DFT results

crystal & symmetry & functional & result & experiment \\
\hline
BaMnON & Cmcm & r²SCAN & formation energy -1.59 eV per atom & - \\
K4TiSe4 & I-4 & GGA-PBE & density 2.33 g/cm³; cohesive energy 3.31 eV/atom & - \\
MgTiOsPt & F$\bar{4}$3m & GGA-PBE & magnetic moment 0.00 μB per atom & - \\
ordered BaTe$_{0.5}$Se$_{1.5}$ & C2 & r2SCAN+rVV10 & formation energy -1.57 eV per atom & - \\
Ni$_{2}$Co$_{2}$O$_{5}$ & C2/m & r2SCAN+U & volume 9.3 Å³ per atom & - \\
Li$_{2}$ThSe$_{3}$ & C2/m & r2SCAN with spin-orbit coupling & spin splitting at the valence edge in r2SCAN 0.000 meV; Rashba coefficient of the valence edge in r2SCAN 0.00 eV Å; spin splitting at the conduction edge in r2SCAN 0.000 meV; Rashba coefficient of the conduction edge in r2SCAN 0.00 eV Å; valley splitting of the valence edge in r2SCAN 0.000 meV & - \\
TiMnSb$_{4}$ & I422 & r²SCAN & density 7.49 g/cm³; cohesive energy 3.23 eV/atom; states at Fermi level 0.304 per eV per atom & - \\
Cs$_{4}$Ni$_{3}$FeO$_{8}$ & Cm & r2SCAN+U & density 4.84 g/cm³; energy above competing phases 42 meV/atom & - \\
CsCd3AuTe4 & I-4m2 & r2SCAN+rVV10 & density 5.95 g/cm³; cohesive energy 2.59 eV/atom & - \\
SrSO4 & I41/a & HSE & calculated least direct gap 8.12 eV; density 3.94 g/cm³; energy above competing phases 47 meV/atom & SrSO4 (celestite, Pnma): density 3.972 g/cm³ (X-ray density) \\
Na$_{2}$GeTeO$_{6}$ & R3 & r2SCAN+rVV10 & magnetic moment 0.00 μB per atom & - \\
InN$_{3}$ & R$\bar{3}$m & r²SCAN & density 3.20 g/cm³; energy above competing phases 548 meV/atom; cohesive energy 3.70 eV/atom & - \\
SrFe$_{2}$OS$_{2}$ & Pmmn & r²SCAN & formation energy -1.49 eV per atom & - \\
V3B & Cmcm & GGA-PBE & volume 11.3 Å³ per atom & - \\
Sb$_{4}$Te$_{3}$ & R$\bar{3}$m & r2SCAN+rVV10 & volume 32.2 Å³ per atom & volume 31.50 Å³/atom (293 K, diffraction) \\
CsMo(CO3)2 & R-3 & r²SCAN & largest atomic moment 1.73 μB; magnetisation 0.00 T; lead of parallel spins over the best other order -3 meV per magnetic atom & - \\
SrV$_{2}$Cl$_{6}$ & P$\bar{3}$1m & r2SCAN+U & volume 25.3 Å³ per atom & - \\
VOF$_{2}$ (vanadium oxydifluoride) & Cc & r²SCAN & largest atomic moment 0.72 μB; magnetisation 0.00 T; lead of parallel spins over the best other order -7 meV per magnetic atom & - \\
ThPb & P6$_{3}$/mmc & r²SCAN & volume 34.0 Å³ per atom & ThPb (I41/amd): volume 29.15 Å³/atom (diffraction) \\
tetragonal ThLa$_2$I$_2$Br$_5$ & I4/mmm, #139 & r2SCAN+U & magnetic moment 0.00 μB per atom & - \\
LiFe(PO4)F & P-1 & r²SCAN & density 3.38 g/cm³; energy above competing phases -15 meV/atom; cohesive energy 5.12 eV/atom & - \\
SrMnIrO$_{6}$ & P$\bar{3}$1c & r²SCAN & density 5.99 g/cm³; energy above competing phases -20 meV/atom; cohesive energy 5.04 eV/atom & - \\
K2SnO3 & Cmc21 & HSE & calculated least direct gap 3.99 eV & - \\
LuPtP & P$\bar{6}$2m & r²SCAN & magnetic moment 0.00 μB per atom & - \\